Computed values

Crystal; Space group; Case; Functional; Remark; Result; experiment
Al₂Ga₆Te₃Se₃S₂; Pm; -; PBE+D3(BJ); -; calculated electronic band gap 0.77 eV; -
Lu2YSc3O9; P3m1; on the lattice of La2YSc3O9; hybrid DFT (HSE06); -; calculated min. direct gap 5.250 eV; -
NbSi4C3Ge2; P3m1; at 9 GPa; GFN1-xTB (tight binding); -; density of states within about 0.2 eV of the Fermi energy 0.473 states/eV per atom; -
Sn5ZnO6; Pmm2; +1% uniaxial strain along [010]; PBE+D3; -; calculated min. direct gap 1.442 eV; -
K₂ZrWO₆; P4/mmm; strained +1.5% in shear between [110] and [001]; DFT-PBEsol; -; "density of states within about 0.2 eV of the Fermi energy 0.097 states/eV per atom; strain energy per atom 0.699 meV per atom; shear stress 1.134 GPa"; -
Sr2TiZrO6; P4/mmm; -; DFT-PBEsol; -; "lattice parameter a 4.036 Å; unit-cell parameter c 8.002 Å; crystal density 5.228 g/cm³; mean nearest-neighbour (NN) spacing 2.134 Å"; -
tetragonal zirconium oxide; -; [001] axis strained uniaxially by +2%; PW91; without LO-TO splitting; ω_max(Γ) 623 cm⁻¹; unstrained ZrO2 (tetragonal, P42/nmc): highest zone-centre phonon = 648 cm⁻¹ (powder, Raman spectroscopy)
face-centered cubic ruthenium metal; -; -; DFT-PBE; -; "second-order elastic constant C44 247.8 GPa; Poisson's ratio (Voigt–Reuss–Hill average) 0.249; longitudinal wave speed c_L in a polycrystal 6.780 km/s; transverse elastic wave velocity in the polycrystal 3.920 km/s; Debye temperature Θ_D from the average sound velocity 541.2 K"; "Ru (P63/mmc): longitudinal speed of sound = 6530 m/s; Ru (hcp, P63/mmc): Poisson's ratio = 0.25 (298 K, annealed), transverse speed of sound = 3740 m/s; Ru (hexagonal, P63/mmc): Debye temperature = 600 K"
Sn₃Ge₃N₈; R3̄m; (0001) biaxial strain, ε_∥ = +2.25%, ε_⊥ = 0; DFT-PBEsol; doubtful; hole eff. mass (directional harmonic avg.) 1.123 m₀; -
Ba₃ZrTi₂O₉; P4mm; [100] axis strained uniaxially by +3%; rigid-ion Morse (force field); doubtful; "strain energy per atom 7.602 meV per atom; tension-positive uniaxial stress 5.757 GPa"; -
TiO2; P3221; -; GFN1-xTB (tight binding); -; volume 17.0 Å³/atom; TiO2 (P42/mnm): volume = 10.41 Å³/atom (diffraction)
TaSi; P6₃/mmc; -; DFT-PBE; doubtful; average Fermi velocity 3.796 10⁵ m/s; -